* VSm₃O₇ in C2/m, temperature: 300: Boltzmann equation in PET-OMat, on a structure that the potential relaxed and DFT didn't isotropic average of the lattice thermal conductivity κ_l at 300 K from MLP-based BTE calculations 1.44 W m⁻¹ K⁻¹, maximum directional lattice thermal conductivity κ_lat at T = 300 K (BTE with MLIP force constants) 1.73 W m⁻¹ K⁻¹, Boltzmann-transport lattice thermal conductivity κ_l along the poorest-conducting direction at 300 K from a machine-learned force field 1.17 W m⁻¹ K⁻¹, MLIP-based Boltzmann-transport lattice thermal conductivity anisotropy (highest/lowest direction) at 300 K 1.48, Tr(κ_L)/3 of the isotope-pure crystal at 300 K from the phonon Boltzmann equation with an ML interatomic potential 1.44 W m⁻¹ K⁻¹, MLIP-BTE average phonon linewidth normalized by frequency at 300 K 3.19 %
* ScTeSe in P-1: DFT-r2SCAN average volume per atom 26 Å3/atom
* PtCs₂Te₄Se₁₂ in P4̄b2: r2SCAN+rVV10 net magnetization 0.0 Bohr magnetons per atom
* Sc₄MgLi₂Ge₂Si₆O₂₄ in P1̄: DFT-r2SCAN bulk modulus K 78 GPa
* Zn₄Pt (151) surface in Cmcm: DFT-r2SCAN surface formation energy 1.0 J m⁻²
* InCl in P4̄3m: DFT-r2SCAN average volume per atom 33 Å3/atom; vs expt.: InCl (P213): volume 29.56 Å³/atom (diffraction)
* Dy₉H₁₁S₈ in R3̄m: DFT-HSE06 (remark: 4f levels left out) calculated E_g (direct) 2.71 eV
* AlGaCd₂Sb₂Te₂ in Pm: r2SCAN+rVV10 average volume per atom 31 Å3/atom
* β-TiLi₂O₃: r2SCAN+U formation energy from the elements -2.9 eV/atom; vs expt.: formation enthalpy -1670 kJ/mol
* BaCa2SbN in P63/mmc, (11-22) surface: DFT-r2SCAN (remark: may be polar) surface formation energy 0.9 J m⁻²
* AuCuO₂ (111̄) surface in P2₁/c: r2SCAN+U surface formation energy 0.8 J m⁻²
* SnK₂H₆ in Fm3̄m: DFT-r2SCAN net magnetization 0.0 Bohr magnetons per atom
* ThY₂Si₁₂O₄ in R3̄m, temperature: 300: DFT-r2SCAN κ_ph ∥ c (300 K, BTE, r2SCAN) 7.45 W m⁻¹ K⁻¹
* TiHf₃Pb₄O₁₂ in Cm: DFT-r2SCAN net magnetization 0.0 Bohr magnetons per atom
* Ag2NiMnO4 in P2/m, temperature: 300: r2SCAN+U Γ_4ph/Γ_total of heat-carrying phonons at 300 K (r2SCAN+U, BTE) 16.7 %, Λ_50 (r2SCAN+U phonon BTE, 300 K) 39.7 nm
* NSOF7 in P1: rev-vdW-DF2 formation energy from the elements -1.4 eV/atom
* ZnAg₅Pd₆ in P4/mmm: DFT-r2SCAN ρ_calc 10.96 g/cm3, decomposition energy (negative if stable) 13 meV atom⁻¹, energy of cohesion 3.52 eV/atom, N(E_F) 0.34 per eV per atom
* TlNbSe3 in P212121, (100) surface: r2SCAN+rVV10 surface formation energy 0.4 J m⁻²
* Ba6Ca3Pb3Cu6Sn6Sb2S32 in R3, temperature: 300: Boltzmann equation in PET-MAD, on a structure that the potential relaxed and DFT didn't off-diagonal share of the lattice thermal conductivity at 300 K in an MLIP-based BTE calculation 68.99 %, proportion of heat-carrying phonon scattering due to 4-phonon interactions at 300 K (Peierls-Boltzmann equation, machine-learning force field) 16.3 %, mean free path above which phonons carry half of the heat at 300 K (Boltzmann transport, machine-learned potential) 10.0 nm, BTE-calculated a-axis lattice thermal conductivity κ_L at T = 300 K using a machine learning potential (MLP) 0.34 W m⁻¹ K⁻¹, MLIP-based phonon thermal conductivity in the b direction at 300 K from Boltzmann transport theory 0.34 W m⁻¹ K⁻¹, MLIP-based BTE lattice thermal conductivity along c at 300 K 0.33 W m⁻¹ K⁻¹
* SnZnRu₄WTi in P4/mmm: DFT-HSE06 calculated bandgap 0.0 eV
* Bi₂Sn in P3̄m1: r2SCAN+rVV10 net magnetization 0.0 Bohr magnetons per atom
* TaSc₃O₇ in Cm, temperature: 300: DFT-HSE06 κ_ph at 300 K along the most thermally conductive direction, from the BTE at the HSE06 level 4.80 W m⁻¹ K⁻¹, isotropic average of κ_l at 300 K in the absence of isotopic disorder (HSE06 Boltzmann transport calculation) 2.85 W m⁻¹ K⁻¹, Γ_4ph/Γ_total of heat-carrying modes (300 K, BTE, HSE06) 26.2 %, κ-weighted median phonon MFP (HSE06, BTE, 300 K) 10.1 nm, lattice contribution to the a-axis thermal conductivity at 300 K (HSE06 + BTE) 1.75 W m⁻¹ K⁻¹, κ_ph,b (300 K, HSE06 BTE) 4.80 W m⁻¹ K⁻¹
* Mg₅CuO₆ in C2, temperature: 300: DFT-HSE06 Γ_4ph/Γ_total of heat-carrying modes (300 K, BTE, HSE06) 8.1 %, κ-weighted median phonon MFP (HSE06, BTE, 300 K) 12.7 nm, κ_L enhancement of the isotopically pure crystal over natural abundance at 300 K in HSE06 8.4 %
* Ba2Pt5Hg in P2/m: DFT-r2SCAN net magnetization 0.0 Bohr magnetons per atom
* Ta₂In₃LiO₆ in P6₃/mcm: r2SCAN+rVV10 lowest of the three principal plasma energies 0.98 eV, intermediate-to-maximum principal plasma frequency ratio 1, solar absorption efficiency of a flat surface 34 %, luminous transmittance in daylight (10 nm film) 75 %, Q_LSP (−ε′/ε″) at 633 nm 3.77, 633 nm reflectivity 66 %
* TaPdPt2 in P21/m, (201) surface: DFT-r2SCAN surface formation energy 2.3 J m⁻²
* BiLaO₂Te in Cmcm: r2SCAN+rVV10 with the gap of HSE06, with independent particles imaginary part of the film's refractive index at 248 nm 2.13, optical constant n of the film at a wavelength of 248 nm 2.39
* TaAgLi₂Te₄ in P4̄2m: DFT-r2SCAN ρ_calc 5.30 g/cm3, decomposition energy (negative if stable) 52 meV atom⁻¹, energy of cohesion 3.48 eV/atom
* MnCrSi₄ in C222: DFT-r2SCAN shear modulus of elasticity 143 GPa, tensile modulus 348 GPa
* Sc₃N₂ in P3̄m1: phonons alone in r2SCAN, at 300 K electron mean free path λ at 300 K (r2SCAN) 10.0 nm
* HgAuAg in Ama2: r2SCAN+rVV10, from the Fermi surface mean plasma frequency 8.09 eV
* Zn2Ti3O8 in P-1: PBE0 net magnetization 0.0 Bohr magnetons per atom